First-principles data

| formula | space group | case | method | remark | result | lab value |
|---|---|---|---|---|---|---|
| orthorhombic tridymite (SiO2) | C2221 | (110) facet, 4.4 Å slab | DFT-PBE | - | theoretical smallest direct gap 5.477 eV | bulk SiO2 (P42/mnm): optical gap = 8.75 eV (single crystal, 290 K, optical absorption threshold) |
| orthorhombic BiTaO4 | Cmmm | - | MACE-MPA-0 (machine-learned potential) | - | volume 14.6 Å³ per atom | BiTaO4 (Pnna): volume = 13.72 Å³/atom (diffraction) |
| HAl5O8 | P63mc | Ge substituting for Al (site 1 of 3), 1 in 10 | DFT-HSE06 | doubtful | net spin moment of the cell 0.500 μB; largest spin moment on one atom 0.098 μB | - |
| AlB2-type TiB2 | P6/mmm | neutral O interstitial, 24-atom cell, B-rich | DFT-r2SCAN | - | defect formation energy 2.64 eV | - |
| (100) tetragonal GaBP2 surface | P-4m2 | 12.3 Å slab | DFT-PBE | - | mean distance to the nearest neighbour 2.114 Å; distance between the film's outermost nuclei 11.58 Å; shortest distance between two atoms 1.897 Å | - |
| rhombohedral Bi2Se3 | R-3m | two-dimensional (2D) nanosheet, 3 monolayers | PBEsol+D3(BJ) | - | theoretical band gap 0.32 eV | Bi2Se3 (tetradymite-type, 6 quintuple layers, R-3m): optical gap = 0.5 eV (few layers, film, 6 layers, optical absorption) |
| cubic Na2PtH6 | Fm-3m | - | DFT (LDA) | - | theoretical band gap 3.26 eV | - |
| (110) tetragonal FeCo3 surface | P4/mmm | 7.1 Å slab | DFT-PBE | - | net moment 2.01 μB per atom | - |
| monoclinic ordered SnS0.5Se1.5 | C2/m | - | PBE+D3(BJ) | - | lattice constant a 13.61 Å; lattice constant b 3.802 Å; lattice constant c 13.14 Å; density 5.632 g/cm³; mean distance to the nearest neighbour 2.656 Å; β of the conventional cell 118.6 ° | - |
| monoclinic ordered Ga0.5In1.5O3 | Cm | - | PBE0@PBE | - | theoretical band gap 3.27 eV | - |
| (100) tetragonal LuNi2B2C surface | I4/mmm | 5.2 Å slab | DFT-PBEsol | - | work function 3.97 eV | - |
| monoclinic ordered Ge0.7Si0.3 | Cm | substitutional gallium impurity at the silicon site (Ga_Si) (site 2 of 3), 1 out of 9 | PET-OMat-S (machine-learned potential) | - | substitution energy 0.21 eV | - |
| In3Al2GaN6 | Cm | - | MACE-MPA-0 (machine-learned potential) | - | volume 13.3 Å³ per atom | - |
| trigonal SbBN2 | P-3m1 | neutral antimony-site vacancy (V_Sb), 32-site supercell | DFT (LDA) | doubtful: the moment doesn't fit the electron count, so bands are partly filled on this k-mesh | net spin moment of the cell 2.875 μB; largest spin moment on one atom 0.930 μB | - |
| tetragonal Pb2TiNbO6 | P4/mmm | neutral oxygen-site vacancy (V_O) (next to 2 Nb), 30-atom simulation cell, with respect to the elemental phases | DFT-PBE | doubtful: it includes the strain energy of another functional's geometry | defect formation energy 5.25 eV | - |
| cubic TeSe3 | Im-3m | - | SevenNet-l3i5 (machine-learned potential) | - | energy of mixing from Te and Se in the Pm-3m structure -13.28 meV/atom | - |